Zn3PbTe4 (P-43m, no. 215)
functional: r2SCAN meta-GGA
wavenumber of the lowest-lying optical phonon at the Brillouin zone centre (negative if imaginary): 34.89 cm-1

alpha-quartz SiO2 (P3221)
functional: HSE06 hybrid DFT
remark: doubtful: it includes the strain energy of another functional's geometry
E_form: -2.97 eV/atom
measured: formation enthalpy -910.6 kJ/mol (298.15 K, CODATA key value)